First-principles data

monoclinic YGaAl$_4$N$_6$ (Cm), same cell size and shape as ScGaAl$_4$N$_6$ by PBEsol → mean distance to the closest neighbouring atom 1.893 Å, average Y-site bond length (4 nearest neighbors) 2.138 Å
orthorhombic NiSi (nickel monosilicide) (Pmmn), ε$_{biax}$ = -2.4% in the (100) plane by SCAN → calculated energy band gap 0.0 eV [observed: unstrained NiSi (Pnma): band gap = 0 eV (metallic, no gap)]
trigonal MgCd$_2$SSe$_2$ (P-3m1) by PET-OMat-S (machine-learned potential) → enthalpy of formation -0.7 eV/atom
orthorhombic SiGeN$_2$F$_2$ (Cmmm), under 1.5 GPa by PBE+D3(BJ) (remark: doubtful) → min. N–1NN distance 1.789 Å
tetragonal Cd$_2$STe (P4/mmm) by CHGNet 0.3.0 (machine-learned potential) → volume 25 Å³ per atom
hexagonal TaVC$_2$ (P-6m2) by MACE-MPA-0 (machine-learned potential) → K$_0$ 207 GPa
trigonal Pd$_3$TeSe$_5$ (P31m) by PET-MAD-S 1.6 (machine-learned potential) → enthalpy of formation -0.3 eV/atom
LiSr3IrO6 (R-3c), +0.5% biaxial strain in the (0001) plane by PBE → total magnetic moment per atom 0.2 μB/atom
CoNi2Si6 (I4/mmm) by PBEsol → volume 13 Å³ per atom
WS3 (P4/nmm) by PBEsol → energy per atom referenced to the P6/mmm structure 3.87 meV/atom
cubic perovskite strontium cobaltite, (110)-layered antiferromagnetic order by AM05 → total magnetic moment per atom 0.0 μB/atom [observed: SrCoO3 (cubic perovskite, Pm-3m): saturation moment per atom = 0.5 μB]
hexagonal InAlN$_2$ (P-6m2) by HSE06@PBE → calculated energy band gap 1.6 eV [observed: Al0.5In0.5N (alloy, wurtzite, P63mc): optical gap = 2.56 eV (film, sputtered on sapphire, degenerate n-type 10^20-10^21 cm-3, Burstein-Moss shifted)]
tetragonal Mo$_6$PtNi (P4/mmm), same cell size and shape as Fe$_6$PtNi by PBEsol → calculated energy band gap 0.0 eV
monoclinic AuCu$_2$AsSe$_3$S (Cm) by PET-OMAD-S (machine-learned potential) → volume 21 Å³ per atom
rhombohedral Ni$_4$GeSi$_3$ (R3), ε$_{biax}$ = -3% in the (0001) plane by PBE → volume 12 Å³ per atom
orthorhombic ScTi$_3$C$_4$ (Cmmm), ε$_{biax}$ = -3% in the (010) plane by PBE → D(E) averaged from about 0.2 eV below to about 0.2 eV above E$_F$ 0.247 states/eV per atom, strain energy 34.16 meV/atom, mean in-plane stress σ$_∥$ (positive = tensile) -18.21 GPa